At the PBEsol level, trigonal rubidium potassium iodide (Rb₂KI₃) (space group P-3m1) shows a volume of 47 Å³/atom. In experiments on MgGeO3 (R-3), the volume is 9.67 Å³/atom (diffraction). According to r2SCAN+D3(BJ), ilmenite-type magnesium metagermanate has a volume of 10 Å³/atom. At the vdW-DF3-opt1 level, FeGa2Si (space group P63/mmc) (-2.4% biaxial strain in the (0001) plane) shows a volume of 13 Å³/atom. According to rev-vdW-DF2, trigonal hafnium zirconium niobium telluride (HfZrNbTe₆) (space group P3m1) has a volume of 30 Å³/atom. According to PBEsol, hexagonal Mg-Cu-Zn compound MgCuZn₂ (space group P6₃/mmc) has a volume of 15 Å³/atom. At the HSE12s+SOC level, rhombohedral Pb₄CdSTe₄ (space group R3m) shows a volume of 31 Å³/atom. At the r2SCANh+SOC level, trigonal magnesium lanthanum copper phosphide (MgLaCuP₂) (space group P3m1) shows a volume of 21 Å³/atom. At the OFR2 level, Ta2Si (space group I4/mcm) (+2.4% uniaxial strain along [100]) shows a volume of 16 Å³/atom. At the PBEsol level, Na2InGaSe4 (space group I-4) shows a volume of 28 Å³/atom. According to PBEsol, rhombohedral barium calcium arsenide (BaCa₈As₆) (space group R-3) has a volume of 29 Å³/atom. At the HSE06 level, orthorhombic W-Ru-Cu compound W₂Ru₃Cu₃ (space group Amm2) shows a volume of 13 Å³/atom. At the PBEsol level, orthorhombic ordered VGe₀.₅Sn₀.₅ (space group Pmm2) shows a volume of 19 Å³/atom. At the r2SCAN level, cubic Rb₂SiH₆ (space group Fm-3m) shows a volume of 15 Å³/atom. According to PBEsol, Pt2CoAl3 (space group P4/mmm) (-0.75% uniaxial strain along [110]) has a volume of 13 Å³/atom. In experiments on TaO (Fm-3m), the volume is 10.50 Å³/atom (diffraction). At the rev-vdW-DF2 level, TaO (space group R-3m) shows a volume of 11 Å³/atom. According to PBEsol, rhombohedral Pb₃MgSe₂Te₂ (space group R3m) has a volume of 29 Å³/atom. According to HISS+SOC, cubic magnesium yttrium carbide (MgY₃C) (space group Pm-3m) (+3% uniaxial strain along [110]) has a volume of 25 Å³/atom. According to r2SCAN, IrAl (space group P3m1) has a volume of 14 Å³/atom. According to PBEsol, cubic CdO2 (space group Pa-3) has a volume of 12 Å³/atom. According to r2SCAN, monoclinic calcium lead oxide (Ca₂Pb₃O₈) (space group C2/m) (at 5 GPa) has a volume of 15 Å³/atom. In experiments on KInMo2O8 (Pnma), the volume is 15.81 Å³/atom (diffraction). At the PBEsol level, trigonal potassium indium molybdenum oxide (KInMo₂O₈) (space group P-3m1) shows a volume of 18 Å³/atom. According to r2SCAN+SOC, monoclinic CsKH₂S₂ (space group Pm) (+2% biaxial strain in the (100) plane) has a volume of 28 Å³/atom. According to PBEsol, tetragonal gallium aluminum nitride (GaAl₂N₃) (space group I-4m2) (-1% biaxial strain in the (001) plane) has a volume of 11 Å³/atom. As measured, Ir (Fm-3m) has a volume of 14.15 Å³/atom (diffraction). At the PBEsol level, rhombohedral iridium (space group R-3m) shows a volume of 14 Å³/atom.